{"formula": "CoPtOSe", "sg": "R3m", "case": "(11-20) face, 7.9 Å film", "xc": "revPBE", "work function φ [eV]": 4.69}
{"formula": "Ta2ZrHfSe8", "case": "2D sheet", "xc": "LDA", "work function φ [eV]": 5.14}
{"formula": "bcc K", "case": "(1 1 1) face, 7.6 Å film", "xc": "r²SCAN", "remark": "doubtful: the k-mesh, or the interpolation on it, may be too coarse", "work function φ [eV]": 2.08, "lab value": "K (bcc, Im-3m): work function 2.22 eV (photoelectric)"}
{"formula": "CrTiSb2", "sg": "P-3m1", "case": "(11-20) face, 4.0 Å film", "xc": "r²SCAN", "remark": "doubtful", "work function φ [eV]": 5.17}
{"formula": "TiMoC", "sg": "P3m1", "case": "(11-20) surface, 6.0 Å film", "xc": "PBE", "work function φ [eV]": 3.43}
{"formula": "WHf", "sg": "Pm-3m", "case": "(1 1 0) face, 11.6 Å film", "xc": "r²SCAN", "work function φ [eV]": 4.41}
{"formula": "AuCu3-type Pd3La", "case": "(1 1 1) face, 4.8 Å film", "xc": "r²SCAN", "work function φ [eV]": 3.23}
{"formula": "CrPdSb2", "case": "(10-10) thin film, about 7 Å thick, with Si for the outermost Sb", "xc": "PBEsol", "work function φ [eV]": 4.50}
{"formula": "SnBiSbTe4", "sg": "R3m", "case": "sheet, 2 layers", "xc": "rev-vdW-DF2", "remark": "doubtful", "work function φ [eV]": 4.45}
{"formula": "ordered W0.5Mo0.5Si2", "sg": "C2/m", "case": "(1 0 0) face, 8.1 Å film", "xc": "PBE", "work function φ [eV]": 4.53}
{"formula": "ZrCo2Si2", "sg": "I4/mmm", "case": "(1 0 0) face, 3.7 Å film", "xc": "PBEsol", "work function φ [eV]": 4.69}
{"formula": "fluorite-type Al2Pt", "sg": "Fm-3m", "case": "(1 1 0) face, 16.8 Å film", "xc": "rSCAN", "work function φ [eV]": 4.65}
{"formula": "TiSe", "sg": "P6_3/mmc", "case": "(10-10) face, 8.7 Å film", "xc": "rev-vdW-DF2", "work function φ [eV]": 4.10}
{"formula": "CuAs2", "sg": "Pnnm", "case": "(1 0 0) face, 7.1 Å film", "xc": "PW91", "work function φ [eV]": 3.93}
{"formula": "PbSiGe2", "sg": "R3m", "case": "(11-20) surface, 8.5 Å film", "xc": "RPBE", "remark": "doubtful", "work function φ [eV]": 4.44}
{"formula": "SnSrP", "sg": "P4/nmm", "case": "(1 0 0) face, 4.3 Å film", "xc": "r²SCAN", "work function φ [eV]": 3.35}
{"formula": "Pb2MgCa2Sr", "sg": "Pmn2_1", "case": "(1 0 0) face, 10.2 Å film", "xc": "PBEsol", "work function φ [eV]": 2.69}
{"formula": "Ge2SiC", "sg": "P3m1", "case": "(11-20) face, 8.8 Å film", "xc": "LDA", "work function φ [eV]": 4.59}
{"formula": "ε-FeSi", "case": "(0 0 1) face, 6.6 Å film", "xc": "PBEsol", "remark": "doubtful", "work function φ [eV]": 4.69}
{"formula": "WMoTe4", "case": "As substituting for Te (site 4 of 4) in a sheet, 12.5% As", "xc": "PBEsol", "work function φ [eV]": 4.35}
{"formula": "black As", "case": "2D sheet, 4 layers", "xc": "PBE+D3(BJ)", "remark": "doubtful: the k-mesh, or the interpolation on it, may be too coarse", "work function φ [eV]": 4.29, "lab value": "As (R-3m): work function 3.75 eV (flagged relatively uncertain, photoemission)"}
{"formula": "Cu2NiSn", "sg": "Cmcm", "case": "(001) surface, 4.3 Å film", "xc": "AM05", "work function φ [eV]": 4.33}
{"formula": "Al2Ba3Si2", "sg": "Immm", "case": "(1 0 0) face, 4.3 Å film", "xc": "r²SCAN+rVV10", "work function φ [eV]": 2.48}
{"formula": "AlNi", "sg": "P2_13", "case": "(0 0 1) face, 6.9 Å film", "xc": "PW91", "work function φ [eV]": 4.44, "lab value": "AlNi (Pm-3m): work function 4.8 eV (single crystal, (110) face)"}
{"formula": "CoCuSn2", "sg": "P-3m1", "case": "(10-10) surface, 13.8 Å film", "xc": "PBE", "work function φ [eV]": 4.20}
{"formula": "HfZrNbN3", "sg": "I4mm", "case": "(110) surface, 4.5 Å film", "xc": "PBE", "work function φ [eV]": 2.79}
{"formula": "NbTiC2", "sg": "R-3m", "case": "(10-10) face, 4.5 Å film", "xc": "PBE", "work function φ [eV]": 4.11}
{"formula": "RuMo2TiN2", "sg": "Imm2", "case": "(1 0 0) face, 8.3 Å film", "xc": "PBEsol", "work function φ [eV]": 4.09}
{"formula": "fluorite-type CoSi2", "case": "(1 1 0) face, 3.8 Å film", "xc": "LDA", "work function φ [eV]": 5.02, "lab value": "CoSi2 (Fm-3m): work function 4.4 eV"}
{"formula": "β-WB", "sg": "Cmcm", "case": "(0 0 1) face, 9.3 Å film", "xc": "r²SCAN", "work function φ [eV]": 4.49}
{"formula": "L11 PtCo", "case": "(11-20) face, 6.8 Å film", "xc": "PBE", "work function φ [eV]": 4.79}
{"formula": "SnKAs", "sg": "P6_3mc", "case": "(10-10) face, 10.7 Å film", "xc": "r²SCAN", "work function φ [eV]": 3.07}